At the DFT (PBEsol) level, PdZnF6 [R-3] (compare: mixture) shows a volume calculated with the PBEsol functional of 12.26 A^3/atom and a PBEsol formation energy of -1.677 eV per atom. Experiment gives it a volume of 12.10 Å³/atom (diffraction).